DFT results

MoReS4 (space group Pm), +1% uniaxial strain along [100], other dimensions held by PW91 => density of states within about 0.2 eV of the Fermi level 0.531 states/eV per atom
Sr2Pd2In (space group C2/c, No. 15), biaxially strained by +1.5% in the (100) plane by LDA => density of states within about 0.2 eV of the Fermi level 0.448 states/eV per atom
In2PSb (space group R3m, No. 160) by PBE+D3(BJ) (remark: doubtful) => density of states within about 0.2 eV of the Fermi level 0.046 states/eV per atom
NiAs (space group P63/mmc), on the lattice of MnAs by rVV10 => density of states within about 0.2 eV of the Fermi level 0.593 states/eV per atom, mean Fermi velocity 5.550 10⁵ m/s, largest spin moment on one atom 0.000 μB
KPtS6I (space group P312, No. 149), (10-10)-plane biaxial strain: +1.5%, cell clamped out of plane by PBE => density of states within about 0.2 eV of the Fermi level 0.889 states/eV per atom
PdNiSi2 (space group Pmc21, No. 26), biaxially strained by +1% in the (100) plane by PBEsol => density of states within about 0.2 eV of the Fermi level 0.291 states/eV per atom, energy relative to the unstrained cell 1.531 meV/atom, mean in-plane stress, positive in tension 1.777 GPa
TaMo2 (space group I4/mmm, No. 139) by PBEsol => density of states within about 0.2 eV of the Fermi level 0.420 states/eV per atom, mean Fermi velocity 7.949 10⁵ m/s, Drude plasma energy (mean over directions) 7.199 eV, Drude plasma energy (in the basal plane) 7.387 eV, Drude plasma energy (along c) 6.808 eV, resistivity times mean free path, ρλ (mean over directions) 8.649 10⁻¹⁶ Ω m²
Ag3Au3Sn2 (space group Pm) by AM05 => density of states within about 0.2 eV of the Fermi level 0.275 states/eV per atom
YBaCuFeO5 (space group P4mm, No. 99), uniaxially strained by +1.5% along [001] by LDA (remark: doubtful) => density of states within about 0.2 eV of the Fermi level 0.396 states/eV per atom
IrNi3Si4 (space group Pm) by PBEsol => density of states within about 0.2 eV of the Fermi level 0.269 states/eV per atom
ZrNi (space group P4/nmm), at 7.5 GPa by MS2 => density of states within about 0.2 eV of the Fermi level 0.958 states/eV per atom
MnFePtNi (space group Pmmm), -3% uniaxial strain along [100] by PBE => density of states within about 0.2 eV of the Fermi level 1.057 states/eV per atom, spin polarisation near the Fermi level -50.71 %, largest spin moment on one atom 3.394 μB, energy relative to the unstrained cell 4.197 meV/atom, uniaxial stress, positive in tension -3.484 GPa
Ge2InGaTe5 (space group P3m1), +2.25% biaxial strain in the (0001) plane, other dimensions held by LDA (remark: doubtful) => density of states within about 0.2 eV of the Fermi level 0.321 states/eV per atom
ReSSe (space group P-6m2, No. 187) by LDA => density of states within about 0.2 eV of the Fermi level 0.768 states/eV per atom
Ru2AsS (space group Pmm2, No. 25), P = 10 GPa by PBE => density of states within about 0.2 eV of the Fermi level 0.505 states/eV per atom, mean Fermi velocity 3.856 10⁵ m/s
IrAl2 (space group I4/mmm, No. 139) by LDA => density of states within about 0.2 eV of the Fermi level 0.326 states/eV per atom, mean Fermi velocity 5.508 10⁵ m/s
Zn2SSe (space group R-3m), on the lattice of Sn2SSe by PBE (remark: doubtful) => density of states within about 0.2 eV of the Fermi level 0.335 states/eV per atom
ScTaH2 (space group Pmmm, No. 47) by PBEsol => density of states within about 0.2 eV of the Fermi level 0.379 states/eV per atom
Nb2CN (space group Imm2), +1.5% biaxial strain in the (001) plane by PBEsol => density of states within about 0.2 eV of the Fermi level 0.519 states/eV per atom, mean Fermi velocity 3.396 10⁵ m/s, energy relative to the unstrained cell 10.30 meV/atom, mean in-plane stress, positive in tension 9.923 GPa
ZrMoN2 (space group P-6m2, No. 187), P = 2.5 GPa by WC => density of states within about 0.2 eV of the Fermi level 0.520 states/eV per atom, mean Fermi velocity 2.728 10⁵ m/s
SrCaTa2O6 (space group I-42m, No. 121), biaxially strained by +3% in the (110) plane by PBE+rVV10L => density of states within about 0.2 eV of the Fermi level 0.274 states/eV per atom
Si (space group I4/mmm, No. 139), initial space group: Immm by r²SCAN => density of states within about 0.2 eV of the Fermi level 0.371 states/eV per atom, mean Fermi velocity 18.58 10⁵ m/s, energy relative to the diamond structure 674.2 meV/atom
CaCu5-type LaCo5 (space group P6/mmm), +2% biaxial strain in the (0001) plane by r2SCAN+rVV10 => density of states within about 0.2 eV of the Fermi level 1.312 states/eV per atom, spin polarisation near the Fermi level -76.67 %, largest spin moment on one atom 1.787 μB [observed: unstrained LaCo5 (P6/mmm): ordered moment = 1.6 μB (for Co, 293 K, time-of-flight neutron powder diffraction)]
TaHf4C2N3 (space group R-3m, No. 166), biaxially strained by +1.6% in the (0001) plane by TPSS => density of states within about 0.2 eV of the Fermi level 0.283 states/eV per atom
AgInTe2 (space group R3m, No. 160), biaxially strained by -2.4% in the (11-20) plane by PBE => density of states within about 0.2 eV of the Fermi level 0.444 states/eV per atom, mean Fermi velocity 6.285 10⁵ m/s
RhO2 (space group I41/amd, No. 141) by r²SCAN => density of states within about 0.2 eV of the Fermi level 0.744 states/eV per atom
Mn (space group Fm-3m, No. 225), P = 4 GPa by PBE (remark: doubtful) => density of states within about 0.2 eV of the Fermi level 1.459 states/eV per atom, mean Fermi velocity 4.043 10⁵ m/s
Hf2AlTiC4 (space group Pmmm, No. 47), uniaxially strained by +1% along [100] by LDA => density of states within about 0.2 eV of the Fermi level 0.329 states/eV per atom, energy relative to the unstrained cell 1.152 meV/atom, uniaxial stress, positive in tension 3.607 GPa
WMo (space group Cmmm, No. 65) by revPBE => density of states within about 0.2 eV of the Fermi level 0.532 states/eV per atom, shear modulus (Hill average) 131.0 GPa, Young's modulus (Hill average) 340.4 GPa, energy relative to the CsCl type structure 7.65 meV/atom
TaZr2W4Al (space group P4/mmm, No. 123), keeping the TaNb2W4Al lattice by LDA (VWN) => density of states within about 0.2 eV of the Fermi level 0.997 states/eV per atom
CoB (space group Pnma, No. 62) by LDA (remark: doubtful) => density of states within about 0.2 eV of the Fermi level 0.169 states/eV per atom
Pt2Ge (space group P63/mmc, No. 194), P = 6 GPa by PBEsol => density of states within about 0.2 eV of the Fermi level 0.598 states/eV per atom